DFT results

Compound & Symmetry & System & measured & Method & Result \\
\hline
orthorhombic ScGa & Pnma, No. 62 & - & - & vdW-DF-cx & density of states within about 0.2 eV of the Fermi level 0.807 states/eV per atom \\
tetragonal BiOBr & P4/nmm & -3% biaxial strain in the (001) plane & BiOBr (layered BiOBr, P4/nmm): refractive index 2.2 (nanostructure, at 1550 nm, in the basal plane, spectral ellipsometry) & G0W0+BSE & reflectance at 589 nm 19.93 %; refractive index at 589 nm 2.613 \\
Cu2HgTiS2Se2 & Fmm2 & - & - & B3PW91 & theoretical smallest direct gap 1.575 eV \\
tetragonal ZrPd & P4/nmm, No. 129 & - & - & DFT-r2SCAN & elastic Debye temperature 297.0 K \\
monoclinic WSTe & P2/m, No. 10 & - & - & DFT-HSE06 & density of states within about 0.2 eV of the Fermi level 0.236 states/eV per atom \\
monoclinic C$_{4}$Cl$_{6}$Ge$_{2}$O$_{4}$Ru & P2$_{1}$/c, No. 14 & at 1 GPa & - & r2SCAN+rVV10 & theoretical band gap 3.52 eV \\
N-niobium pentoxide & C2/m, No. 12 & - & Nb2O5 (α): electron mass 4 m_e (oxygen-deficient, n-type, Seebeck effect) & DFT-PBEsol & electron effective mass 0.63 m_e \\
cubic YCoZn$_{4}$ & F$\bar{4}$3m, No. 216 & - & - & DFT-HSE06 & onset of strong absorption (10 per μm) 1.069 eV; reflectance at 589 nm 58.98 %; refractive index at 589 nm 4.943; extinction coefficient at 589 nm 3.588; refractive index at 193 nm 1.021; extinction coefficient at 193 nm 1.842 \\
orthorhombic RhAl$_{5}$Ir$_{3}$ & Imm2, No. 44 & - & - & EV93 & density of states within about 0.2 eV of the Fermi level 0.411 states/eV per atom \\
tetragonal HgMg$_{4}$O$_{5}$ & I4/mmm, No. 139 & - & - & mTASK & density of states within about 0.2 eV of the Fermi level 0.035 states/eV per atom \\
tetragonal Sr$_{3}$TiSnO$_{7}$ & I4mm, No. 107 & - & - & r2SCAN+rVV10 & volume 13.5 Å³/atom \\
FeNi4 & I4/m & - & - & MACE-MPA-0 (machine-learned potential) & lowest optical phonon at the zone centre (negative if imaginary) 175.7 cm⁻¹ \\